Simulation summary

With r²SCANh, we obtain for NaTl-type LiIn an average volume per atom of 19.6 Å^3/atom. Experiment gives it a volume of 19.53 Å³/atom (diffraction).

With HSE06+D3, we obtain for NaH [Fm-3m] a computed lowest direct bandgap of 6.04 eV.